compound & symmetry & case & experiment & functional & remark & result \\
\hline
CsCl-type AlGd & Pm-3m & - & - & DFT (r2SCAN) & - & modulus of rigidity (G) 35 GPa; Young's modulus E 89 GPa \\
spinel cobalt gallate & - & temperature: 300 & thermal conductivity 13.4 W/(m K) (spinel, single crystal, 298 K) & hybrid DFT (HSE06) & without scattering by spins & lattice thermal conductivity along the most conductive direction at 300 K from the Boltzmann transport equation with HSE06 23.93 W m⁻¹ K⁻¹; isotopically pure mean κL at 300 K (HSE06, BTE) 24.07 W m⁻¹ K⁻¹; BTE-calculated a-axis lattice thermal conductivity κL at T = 300 K at the HSE06 level 23.93 W m⁻¹ K⁻¹; κph,b (300 K, HSE06 BTE) 23.93 W m⁻¹ K⁻¹; c-axis κl at T = 300 K obtained by solving the BTE at the HSE06 level 23.93 W m⁻¹ K⁻¹ \\
Tl3Hg3Ba2 & R3m & - & - & DFT (r2SCAN) & - & net spin moment 0.00 Bohr magnetons per atom \\
CNI & R3m & - & highest zone-centre phonon 2172 cm⁻¹ (78 K, Raman) & HSE06+D3 & - & HSE06 maximum zone-center phonon frequency without the non-analytical term correction 2280 1/cm; dS/dΩ of the strongest Raman line with ω > 50 cm⁻¹ (HSE06) 440.5 10⁻⁹ per cm and steradian; strongest-peak-to-total Raman area ratio A_peak/A_total (HSE06) 40 %; HSE06 differential Raman cross section per unit volume summed over all non-LO lines above 50 cm⁻¹ 1114.0 10⁻⁹ per cm and steradian \\
CuSrGe3 & I4mm & - & - & DFT (r2SCAN) & - & volume per atom 19.9 Å^3/atom \\
Al2SrAs2O7 & R32 & - & - & DFT (r2SCAN) & - & lattice thermal conductivity along the most conductive direction at 300 K (r2SCAN) 4.86 W m⁻¹ K⁻¹ \\
Zn5Te4Se & P3m1 & - & - & DFT (r2SCAN) & - & κL along a at 300 K (BTE, r2SCAN) 9.93 W m⁻¹ K⁻¹; lattice thermal conductivity along the b axis at 300 K (BTE, r2SCAN) 9.93 W m⁻¹ K⁻¹; c-axis phonon thermal conductivity κph at T = 300 K (Boltzmann transport equation, r²SCAN meta-GGA) 7.29 W m⁻¹ K⁻¹; κ-weighted median phonon MFP (r2SCAN, BTE, 300 K) 136.9 nm; mean κ_lat at 300 K with no phonon–isotope scattering (r2SCAN phonon BTE) 9.35 W m⁻¹ K⁻¹; relative weight of four-phonon processes in the scattering of heat-conducting phonons at 300 K (r2SCAN Boltzmann transport) 13.9 % \\
AlZn2CuTe4 & I-42m & - & - & r2SCANh, of the electrons alone, at long wavelengths & - & linear birefringence 0.005; refractive index 2.759 \\